Calculated properties

1. orthorhombic MgSi (Cmcm, orthorhombic): HSE mean atomic volume 18.7 Å³ per atom
2. C15 TaV2 (Fd-3m, cubic): r2SCAN-L mean atomic volume 15.0 Å³ per atom; vs expt.: volume = 15.29 Å³/atom (diffraction)
3. hexagonal Hf3PtAl3Si2 (P-62m, hexagonal): r²SCAN mean atomic volume 16.6 Å³ per atom
4. cubic PtAg3 (Pm-3m, cubic), at 4 GPa: EAM (force field) mean atomic volume 15.5 Å³ per atom
5. tetragonal AgH2N (P-421m, tetragonal): r2SCAN+D3(BJ) mean atomic volume 9.1 Å³ per atom
6. tetragonal Mn3CuN (P-4m2, tetragonal): HSE mean atomic volume 13.1 Å³ per atom
7. Y2Co4AlGa3 (Amm2): MACE-MPA-0 (machine-learned potential) mean atomic volume 16.4 Å³ per atom
8. trigonal Cd6SSe2Te3 (P3m1, trigonal): PET-OMAD-S (machine-learned potential) mean atomic volume 30.5 Å³ per atom
9. trigonal RaAlO6I (P312, trigonal): r2SCAN+D4 mean atomic volume 14.8 Å³ per atom
10. In4GaAs3Sb2 (R3m), +1.5% biaxial strain in the (11-20) plane: r2SCAN+rVV10 mean atomic volume 30.1 Å³ per atom
11. orthorhombic VAg3Au (Cmcm, orthorhombic): SevenNet-0 (machine-learned potential) (remark: not the ground state) mean atomic volume 17.0 Å³ per atom
12. MoFe3Si2 (P4/mmm), -0.8% uniaxial strain along [001]: HSE mean atomic volume 10.8 Å³ per atom
13. tetragonal Hf2TaIn (P4/mmm, tetragonal): r²SCAN mean atomic volume 20.8 Å³ per atom
14. tetragonal CsCd2GaSe4 (I-42m, tetragonal): optB86b-vdW+U mean atomic volume 29.3 Å³ per atom
15. orthorhombic Mg4ZnO5 (Immm, orthorhombic), -3% equibiaxial strain in (010): LDA mean atomic volume 8.8 Å³ per atom
16. tetragonal Hf4Al (I4/m, tetragonal): HISS mean atomic volume 21.3 Å³ per atom
17. rhombohedral Mg2AsH (R-3m, rhombohedral): vdW-DF mean atomic volume 23.2 Å³ per atom
18. orthorhombic MgAg2SiSe4 (Pmn21, orthorhombic): GGA-PBEsol mean atomic volume 24.4 Å³ per atom
19. cubic Mg3CdS4 (P-43m, cubic), -2.25% [001] uniaxial strain: PET-OMAD-S (machine-learned potential) mean atomic volume 23.0 Å³ per atom
20. Li2SnO3 (Cmmm), -1.2% uniaxial strain along [100]: r²SCAN mean atomic volume 10.3 Å³ per atom
21. rhombohedral Sr2AgSb (R-3m, rhombohedral): LAK mean atomic volume 32.8 Å³ per atom
22. In2AuSn2 (P3m1): PET-OMat-S (machine-learned potential) mean atomic volume 27.3 Å³ per atom
23. orthorhombic SiC (Imm2, orthorhombic), -0.8% equibiaxial strain in (100): Tersoff (force field) (remark: doubtful: it relaxed to a cell whose proportions differ from the given one's by over 8%) mean atomic volume 10.3 Å³ per atom; vs expt.: unstrained SiC (R3m): volume = 10.35 Å³/atom (diffraction)
24. monoclinic In2BiSbS2 (Cm, monoclinic), -3% [010] uniaxial strain: rVV10 mean atomic volume 30.2 Å³ per atom
25. CdCuOS (P4/nmm), +1.5% biaxial strain in the (100) plane: HSE03 mean atomic volume 18.3 Å³ per atom
26. Ba2IrZnN (P4/mmm): HISS mean atomic volume 25.3 Å³ per atom
27. cubic BN (F-43m, cubic): PBEsol+D3 mean atomic volume 5.9 Å³ per atom; vs expt.: volume = 5.91 Å³/atom (diffraction)
28. tetragonal Y2ZrP3 (I4/mmm, tetragonal), -0.5% equibiaxial strain in (001): r2SCAN+SOC mean atomic volume 21.0 Å³ per atom
29. rhombohedral In2Al3As3P2 (R3m, rhombohedral), -1% equibiaxial strain in (0001): GFN1-xTB (tight binding) mean atomic volume 23.0 Å³ per atom
30. L12 PtNi3 (Pm-3m, cubic), +1.5% equibiaxial strain in (001): r²SCAN mean atomic volume 12.0 Å³ per atom
31. orthorhombic GaAlBSb3 (C2221, orthorhombic): GGA-PBEsol mean atomic volume 24.6 Å³ per atom
32. triclinic CdZnSi2SbP3 (P1, triclinic): r²SCAN mean atomic volume 22.0 Å³ per atom